First-principles data

RhLa in Cmcm | r²SCAN+D3 | average volume per atom: 23 Å^3/atom
TaTl<sub>3</sub>S<sub>4</sub> in I-43m | revPBE | average volume per atom: 32 Å^3/atom; vs experimental value: volume 28.20 Å³/atom (diffraction)